First-principles data

formula & symmetry & functional & remark & V/N [Å3/atom] & experiment \\
\hline
CoCO$_{3}$ & R$\bar{3}$c & DFT (r2SCAN) & not the ground state & 9.2 & volume 9.37 Å³/atom (diffraction) \\
Al$_{2}$BiLuO$_{6}$ & R3 & SevenNet-0 (machine-learned potential) & - & 10.8 & - \\
ZnCd$_{2}$MgTe$_{4}$ & I$\bar{4}$ & DFT (PBEsol) & - & 32.3 & - \\
Hg$_{2}$Mg$_{2}$Se$_{2}$TeS & Pm & DFT (PBE) & - & 29.3 & - \\
In$_{2}$SeS & Cm & SevenNet-l3i5+D3(BJ) (machine-learned potential) & - & 28.2 & - \\
Zn & Cmcm & DFT (PBEsol) & - & 14.2 & Zn (P63/mmc): volume 15.21 Å³/atom (diffraction) \\
LaNO$_{4}$ & I4$_{1}$/amd & MACE-MPA-0 (machine-learned potential) & - & 12.7 & - \\
WTiC & P3m1 & PET-MAD-S 1.6 (machine-learned potential) & - & 12.4 & - \\
CSi3 & P3m1 & DFT (PBE) & - & 14.9 & - \\
TiGeO4 & Immm & MACE-MPA-0 (machine-learned potential) & - & 11.7 & - \\
In$_{2}$Sc$_{3}$N$_{5}$ & I4/mmm & DFT (r2SCAN) & - & 12.0 & - \\
B1 ScP & - & DFT (PBE) & - & 18.7 & volume 18.74 Å³/atom (diffraction) \\
InGaAl2Sb4 & I-42m & DFT (LDA) & - & 29.4 & - \\
Sr$_{2}$F$_{3}$Cl & R3m & PBEsol+D3(BJ) & - & 19.2 & - \\
TaScO$_{4}$ & C2/c & DFT (PBE) & - & 11.3 & - \\
GeSiO$_{4}$ & C222$_{1}$ & SevenNet-l3i5 (machine-learned potential) & - & 15.4 & - \\